Within TASK, TaYO4 (space group I41/amd, No. 141) is found to have a calculated band gap of 5.9 eV. Measurements on TaYO4 (P2/c) find an optical gap of 5.1 eV (at an unstated temperature, from absorption and luminescence, on a powder).
SnAgAuBaGe (space group C2, No. 5) was studied in HSE06, where its calculated band gap equals 0.0 eV.
Within r2SCAN, MoZnO4 (space group I41/a, No. 88) (at p = 12 GPa) is found to have a calculated band gap of 1.8 eV. Experimentally, MoZnO4 (P2/c) has an optical gap of 3.17 eV (at an unstated temperature, by optical absorption, on a powder of microcrystals).
Within LDA, AlInAg2S2Se2 (space group P1, No. 1) is found to have a calculated band gap of 0.6 eV.
ordered Mg0.75Zn0.25O (space group I-42m, No. 121) was studied in DD-RSH-CAM, where its calculated band gap equals 6.3 eV.
NbSb4 (space group C2/c, No. 15) was studied in HISS, where its calculated band gap equals 0.0 eV.
LaRhSi3 (space group I4mm) was studied in HSE06, where its calculated band gap equals 0.0 eV. As measured, it has a band gap of 0 eV (tI10 (BaNiSn3 type), a metal, no gap).
CuYTe2O8 (space group P-1, No. 2) was studied in r2SCAN, where its calculated band gap equals 0.0 eV.
Ag2Pt3Ba (space group P6/mmm, No. 191) (cell parameters taken from BaPt3Cu2) was studied in PBEsol, where its calculated band gap equals 0.0 eV.
Within HSEsol+SOC, VMoB4 (space group P6/mmm, No. 191) is found to have a calculated band gap of 0.0 eV.
Within r2SCAN, Co2SnGe2 (space group P-3m1) (on the lattice of Co2GaGe2) is found to have a calculated band gap of 0.0 eV.
rhombohedral KNbO3 (space group R3m) (+3% shear strain between [11-20] and [1-100]) was studied in r2SCANh, where its calculated band gap equals 3.4 eV.
CsO3Cl (space group R3m, No. 160) was studied in r2SCAN, where its calculated band gap equals 5.9 eV.
NaSrInF6 (space group P312) (at 5 GPa) was studied in HSEsol, where its calculated band gap equals 7.9 eV.
Li2NaSb (space group Fm-3m, No. 225) was studied in HSE06, where its calculated band gap equals 1.2 eV.
ordered In0.75Al0.25P (space group I-42m, No. 121) ((100) biaxial strain, ε∥ = -2.4%, ε⊥ = 0) was studied in HSE06, where its calculated band gap equals 2.3 eV. As measured, In0.75Al0.25P (alloy, P63mc) has a band gap of 2.05 eV (nanostructure, 300 K, cathodoluminescence).
Within LDA, ordered Cd0.25Zn0.75Te (space group P-4m2, No. 115) (+0.8% biaxial strain parallel to (001)) is found to have a calculated band gap of 1.1 eV.
WSTe (space group R3m, No. 160) (-1% biaxial strain parallel to (0001)) was studied in optB88-vdW, where its calculated band gap equals 0.7 eV.
half-Heusler PtHfGe was studied in LDA, where its calculated band gap equals 1.2 eV.
Within r2SCAN0, CdI2-type SiS2 (space group P-3m1, No. 164) (uniaxial strain ε = +0.5% along [11-20]) is found to have a calculated band gap of 3.2 eV.
Zn3Cd3SeTe5 (space group P3m1, No. 156) (+3% strain along [0001], no Poisson relaxation) was studied in GLLB-SC, where its calculated band gap equals 0.6 eV.
Within r2SCAN-L, MgGeP2O8 (space group C2/m) (+1% uniaxial strain along [001]) is found to have a calculated band gap of 3.7 eV.
Lu2BaO4 (space group Fd-3m, No. 227) (cell parameters taken from BaY2O4) was studied in HSE06, where its calculated band gap equals 4.3 eV.
CaSr2O3 (space group P-3m1, No. 164) was studied in r2SCAN, where its calculated band gap equals 3.8 eV.